Computed values

CeCoIrGe2 [I-4m2] by DFT-PBEsol → average volume per atom 16.7 Å³ per atom
rhombohedral Zn2Pb2S3Te [R3m] by SevenNet-l3i5 (machine-learned potential) → formation energy from the elements -0.49 eV per atom
tetragonal GaInCu2Se4 [I-4] by DFT (LDA) → energy relative to the composition-weighted average of CuGaSe2 and CuInSe2 in their I-42d forms 3.291 meV atom⁻¹
orthorhombic Sr6SiGeO2 [Imm2], at a pressure of 2 GPa by vdW-DF3-opt1 → average volume per atom 24.0 Å³ per atom
stannite ZnCu2SiSe4 by DFT-PBEsol (remark: without LO-TO splitting) → highest Γ-point phonon frequency 398 1/cm
β-Sn [I41/amd], +0.8% biaxial strain in the (100) plane by DFT-PBEsol (remark: without LO-TO splitting) → highest Γ-point phonon frequency 136 1/cm; vs expt.: unstrained Sn (beta-Sn, body-centred tetragonal, I41/amd): highest zone-centre phonon = 125.1 cm⁻¹ (300 K, Raman scattering)
tetragonal InZrHf [P4/nmm], (110)-plane biaxial strain: -1.2% by DFT (r2SCAN) (remark: without LO-TO splitting) → highest Γ-point phonon frequency 192 1/cm
orthorhombic Ta4Nb4SiGe3 [Amm2] by DFT (r2SCAN) → calculated bandgap energy 0.00 eV